L12 CuAu3: calculated and measured properties

Volume. Experiment gives 15.76 Å³/atom (diffraction) and 17.07 Å³/atom (diffraction). Calculations give 16.68 Å³/atom with GGA-PBE, 15.99 Å³/atom with r2SCAN+D4, 15.98 Å³/atom with r2SCAN+SOC, 15.81 Å³/atom with rMS-RPBEl, 16.16 Å³/atom with optB86b-vdW, 15.35 Å³/atom with DFT-LDA, 15.63 Å³/atom with PET-OMAD-S (machine-learned potential), 16.29 Å³/atom with HSE, 16.13 Å³/atom with r²SCAN, 16.09 Å³/atom with r2SCAN+D3(BJ), 15.44 Å³/atom with SOGGA, 17.25 Å³/atom with RPBE, 15.69 Å³/atom with GGA-PBEsol and 15.56 Å³/atom with MS1.

Resistivity at 300 K. Measurements give 3.7 μΩ cm (ordered L1_2, 298 K, phonon part only, residual resistivity subtracted). Calculations give 6 μΩ cm with PBEsol with spin–orbit coupling, 4.764 μΩ cm with GGA-PBEsol and 5.011 μΩ cm with r²SCAN.

Band gap. Measurements give 0 eV (ordered L1_2, metallic, no gap). Calculations give 0.00 eV with MS1, 0.00 eV with HSE, 0.00 eV with LDA+SOC, 0.00 eV with GGA-PBE, 0.00 eV with PBE+D3, 0.00 eV with WC, 0.00 eV with PW91, 0.00 eV with r2SCAN+D4, 0.00 eV with TASK, 0.00 eV with r²SCAN, 0.00 eV with mBEEF, 0.00 eV with OFR2, 0.00 eV with GGA-PBEsol and 0.00 eV with WC+SOC.

Lattice constant a. Experiment gives 3.985 Å (cP4), 3.965 Å (diffraction) and 3.98 Å (diffraction). Calculations give 4.045 Å with GGA-PBE, 3.974 Å with GGA-PBEsol and 4.011 Å with r²SCAN.